DFT results

## Sn3S4Se2, sheet, +0.75% biaxial strain in its plane
GGA-PBEsol results
computed bandgap: 1.0 eV

## Mo$_{7}$Nb (P4/mmm, #123), under an applied pressure of 20 GPa
HSE results
electronic DOS in a window of about ±0.2 eV centered on the Fermi energy: 0.385 states/eV per atom

## BiSnCu (R$\bar{3}$m, #166), under an applied pressure of 1.5 GPa
HSE results
computed bandgap: 0.0 eV

## ferroelectric orthorhombic hafnium oxide
HISS+SOC results
computed direct band gap: 7.256 eV
lab value: HfO2 (phase not stated): smallest direct gap 5.9 eV

## GaCoFeRu (F$\bar{4}$3m, #216)
v2-sregTM results
electronic DOS in a window of about ±0.4 eV centered on the Fermi energy: 0.694 states/eV per atom
DOS spin polarization near E$_{F}$: 22.72 %
maximum site-projected spin moment: 2.758 μ_B

## PbZr$_{5}$Se$_{8}$ (C2/m, #12)
rVV10 results
electronic DOS in a window of about ±0.4 eV centered on the Fermi energy: 0.574 states/eV per atom

## Ti$_{3}$MoS$_{4}$Se$_{4}$ (P3m1, #156)
rev-vdW-DF2 results
volume: 20 Å^3/atom

## S$_{2}$As$_{2}$O$_{9}$ (P2$_{1}$/c, #14), under an applied pressure of 2 GPa
HSE06+D3(BJ) results
computed bandgap: 6.0 eV

## Bi$_{2}$O$_{3}$ (bismuth oxide) (R3m, #160)
HSE06+D3 results
computed direct band gap: 3.792 eV
lab value: Bi2O3 (β, tetragonal, P-421c): band gap 2.58 eV

## La$_{2}$CaO$_{4}$ (Fd$\bar{3}$m, #227)
TPSS results
remark: doubtful: it includes the strain energy of another functional's geometry
formation energy per atom: -3.2 eV atom⁻¹

## AlNbN (P4/nmm, #129)
BEEF-vdW results
formation energy per atom: -0.5 eV atom⁻¹

## L21 Co$_{2}$MnGe, under biaxial strain of +3% in the (001) plane, other dimensions fixed
PBEsol+SOC results
electronic DOS in a window of about ±0.2 eV centered on the Fermi energy: 0.336 states/eV per atom
maximum site-projected spin moment: 3.064 μ_B
largest single-atom μ$_{orb}$ (magnitude): 0.030 μ_B
lab value: unstrained Co2MnGe (Fm-3m): ordered moment 3.25 μB (for Mn, XMCD)